Compound & Space group & Case & Theory & Result & lab value \\
\hline
ZnO (zinc oxide) & - & - & DFT (PBEsol) & a 3.231 Å; lattice parameter c 5.216 Å; ρ$_{calc}$ 5.730 g cm⁻³; mean nearest-neighbour distance 1.970 Å & a = 3.249 Å, density 5.6 g/cm³ (zincite, synthetic) \\
antifluorite rubidium sulfide & Fm-3m, #225 & - & DFT (PBEsol) & a 7.671 Å; ρ$_{calc}$ 2.986 g cm⁻³; mean nearest-neighbour distance 3.322 Å; shortest S–neighbor distance in the first coordination shell 3.322 Å; d$_{max}$ from S to its first coordination shell 3.322 Å & a = 7.64 Å (CaF2 type (C1)), density 2.91 g/cm³ (cubic, 298 K) \\
Li$_3$Au & Fm-3m, #225 & - & r2SCAN meta-GGA & a 6.256 Å; ρ$_{calc}$ 5.907 g cm⁻³; mean nearest-neighbour distance 2.709 Å; shortest Li–neighbor distance in the first coordination shell 2.709 Å; d$_{max}$ from Li to its first coordination shell 2.709 Å & a = 6.302 Å (diffraction) \\
cubic spinel zinc thioaluminate & - & - & DFT (PBEsol) & a 9.975 Å; ρ$_{calc}$ 3.314 g cm⁻³; mean nearest-neighbour distance 2.343 Å & a = 9.988 Å (spinel, low-temperature form), density 3.3 g/cm³ (spinel, experimental density) \\
SrHgO$_2$ & R-3m, #166 & biaxially strained by -0.75% in the (0001) plane & r2SCAN meta-GGA & a 3.811 Å; lattice parameter c 19.25 Å; ρ$_{calc}$ 6.586 g cm⁻³; mean nearest-neighbour distance 2.117 Å; shortest Sr–neighbor distance in the first coordination shell 2.519 Å; d$_{max}$ from Sr to its first coordination shell 2.519 Å & - \\
L21 TiNi$_2$Sn & - & - & DFT (PBEsol) & a 6.038 Å; ρ$_{calc}$ 8.567 g cm⁻³; mean nearest-neighbour distance 2.615 Å & a = 6.095 Å (full-Heusler cubic, powder), density 8.35 g/cm³ (AlCu2Mn type, powder, X-ray density) \\
HfPtSi & F-43m, #216 & biaxially strained by -1.5% in the (111) plane & DFT (PBEsol) & a 6.016 Å; ρ$_{calc}$ 12.26 g cm⁻³; mean nearest-neighbour distance 2.592 Å; shortest Si–neighbor distance in the first coordination shell 2.587 Å; d$_{max}$ from Si to its first coordination shell 2.656 Å; strain perpendicular to the (111) plane 1.303 % & - \\
SrAlGeH & P3m1, #156 & biaxially strained by +2% in the (0001) plane & DFT (PBEsol) & a 4.315 Å; lattice parameter c 4.761 Å; ρ$_{calc}$ 4.072 g cm⁻³; mean nearest-neighbour distance 2.143 Å; shortest Sr–neighbor distance in the first coordination shell 2.528 Å; d$_{max}$ from Sr to its first coordination shell 2.528 Å & unstrained SrAlGeH (P3m1): a = 4.244 Å (powder diffraction) \\
CsCl-type rhodium aluminide & - & under 3 GPa pressure & DFT (PBEsol) & a 2.959 Å; ρ$_{calc}$ 8.328 g cm⁻³; mean nearest-neighbour distance 2.562 Å; shortest Rh–neighbor distance in the first coordination shell 2.562 Å; d$_{max}$ from Rh to its first coordination shell 2.562 Å; ΔV/V -1.349 % & RhAl (CsCl type, Pm-3m) at ambient pressure: a = 2.986 Å; RhAl (Pm-3m) at ambient pressure: density 8.1 g/cm³ (X-ray) \\
NaMgAs & P4/nmm, #129 & - & DFT (PBEsol) & a 4.378 Å; lattice parameter c 7.131 Å; ρ$_{calc}$ 2.970 g cm⁻³; mean nearest-neighbour distance 2.778 Å & a = 4.422, c = 7.138 Å (diffraction) \\
ScGaN$_2$ & P3m1, #156 & biaxially strained by +2% in the (0001) plane & DFT (PBEsol) & a 3.425 Å; lattice parameter c 5.076 Å; ρ$_{calc}$ 4.593 g cm⁻³; mean nearest-neighbour distance 1.993 Å; shortest Ga–neighbor distance in the first coordination shell 1.948 Å; d$_{max}$ from Ga to its first coordination shell 2.035 Å & - \\
ilmenite-type magnesium metagermanate & R-3, #148 & under 8 GPa pressure & DFT (PBEsol) & a 4.905 Å; lattice parameter c 13.51 Å; ρ$_{calc}$ 5.131 g cm⁻³; mean nearest-neighbour distance 1.879 Å; shortest Ge–neighbor distance in the first coordination shell 1.852 Å; d$_{max}$ from Ge to its first coordination shell 1.944 Å & MgGeO3 (ilmenite, R-3): a = 4.936, c = 13.76 Å (high-pressure form); MgGeO3 (ilmenite, R-3) at ambient pressure: density 4.97 g/cm³ \\